{"formula": "O3RaTi", "sg": "R3m", "xc": "r²SCAN", "electronic permittivity": 4.89, "lowest optical vibration at Γ [cm⁻¹]": 163, "highest vibration at Γ, with the longitudinal shift [cm⁻¹]": 701}
{"formula": "Sr3Sn2O7", "sg": "Cmc21", "xc": "r²SCAN", "volume [Å³ per atom]": 14.2, "experiment": "Sr3Sn2O7 (Cmcm): volume 14.12 Å³/atom (diffraction)"}
{"formula": "BiDy3O3", "sg": "P-1", "xc": "r²SCAN", "density [g/cm³]": 8.48, "energy above competing phases [meV/atom]": -11}
{"formula": "IrPTe", "sg": "P213", "xc": "HSE06", "magnetic moment [μB per atom]": 0.00}
{"formula": "CdIr3O8", "sg": "Cmmm", "case": "(310) surface", "xc": "r²SCAN", "surface energy [J/m²]": 1.24}
{"formula": "AsMg2SbZn", "sg": "P3m1", "xc": "r²SCAN", "magnetic moment [μB per atom]": 0.00}
{"formula": "AlF6KNa2", "sg": "R3", "xc": "a learned potential, harmonic, on a structure that the potential relaxed and DFT didn't", "lowest optical phonon at Γ (negative if imaginary) by a learned potential [cm⁻¹]": 59, "highest phonon at Γ without the LO shift by a learned potential [cm⁻¹]": 600, "lowest phonon among the waves that double the cell (negative if imaginary) by a learned potential [cm⁻¹]": 50, "most imaginary phonon (negative, or 0 if there is none) by a learned potential [cm⁻¹]": 0, "top of the phonon spectrum by a learned potential [cm⁻¹]": 681, "mean phonon frequency by a learned potential [cm⁻¹]": 280}
{"formula": "nitrosonium hexafluorophosphate ((NO)(PF6))", "sg": "R3", "xc": "r²SCAN+rVV10", "magnetic moment [μB per atom]": 0.00}
{"formula": "Cs4S2SeTe3", "sg": "P1", "xc": "r²SCAN+rVV10", "volume [Å³ per atom]": 38.7}
{"formula": "As2O2S", "sg": "P1", "xc": "r²SCAN+rVV10", "density [g/cm³]": 3.41, "energy above competing phases [meV/atom]": 33, "cohesive energy [eV/atom]": 3.87}
{"formula": "CuH4Pd4", "sg": "I4/m", "xc": "PBEsol", "bulk modulus [GPa]": 172}
{"formula": "AuCuSiTe4Zn", "sg": "I-4", "case": "temperature: 300, bands: hse06, carriers: electrons, doping: 19", "xc": "AMSET without the carriers' screening of phonons (r²SCAN's bands fitted to HSE06's, with spin-orbit coupling)", "Seebeck coefficient with 10¹⁹ electrons per cm³ at 300 K by AMSET [μV/K]": -228}
{"formula": "Al5Ti", "sg": "P2/m", "case": "(011)-oriented surface", "xc": "r²SCAN", "surface energy [J/m²]": 1.37}
{"formula": "Au4MgZn3", "sg": "R3", "xc": "r²SCAN, from the Fermi surface", "mean plasma frequency [eV]": 6.30}
{"formula": "B4Mg3O", "sg": "R-3m", "xc": "phonons alone in r²SCAN, at 300 K", "mean free path of electrons at 300 K in r2SCAN [nm]": 10.1}
{"formula": "luzonite-type Ga3InP4", "xc": "r²SCAN", "shear modulus [GPa]": 50, "Young's modulus [GPa]": 124}
{"formula": "Bi4Te", "sg": "P-3m1", "xc": "HSE06 with spin-orbit coupling", "band gap by HSE06 with spin-orbit coupling [eV]": 0.00}
{"formula": "stishovite (SiO2)", "sg": "P42/mnm", "xc": "r²SCAN", "magnetic moment [μB per atom]": 0.00}
{"formula": "SScSeTe2Y", "sg": "P1", "xc": "r²SCAN", "bulk modulus [GPa]": 49}
{"formula": "BiInN2", "sg": "Pnma", "xc": "r²SCAN+rVV10", "volume [Å³ per atom]": 17.0}
{"formula": "divanadium carbide (V2C)", "sg": "P-3m1", "xc": "r²SCAN", "bulk modulus [GPa]": 236}
{"formula": "CaLa(O2)2F", "sg": "Cm", "xc": "HSE06", "highest vibration at Γ, without the longitudinal shift, in HSE06 [cm⁻¹]": 1000, "scattering efficiency of the strongest Raman line above 50 cm⁻¹ in HSE06 [10⁻⁹ per cm and steradian]": 78.6, "scattering efficiency of all the Raman lines above 50 cm⁻¹, longitudinal ones aside, in HSE06 [10⁻⁹ per cm and steradian]": 230.1, "share of the strongest Raman line in the spectrum's area, in HSE06 [%]": 34, "frequency of the strongest Raman line in HSE06 [cm⁻¹]": 1000}
{"formula": "AlPd2Sr2", "sg": "Immm", "xc": "r²SCAN", "density [g/cm³]": 5.58, "energy above competing phases [meV/atom]": 17, "cohesive energy [eV/atom]": 3.75, "states at Fermi level [per eV per atom]": 0.39}
{"formula": "B4CoMg", "sg": "P6/mmm", "xc": "r²SCAN", "formation energy [eV per atom]": -0.06}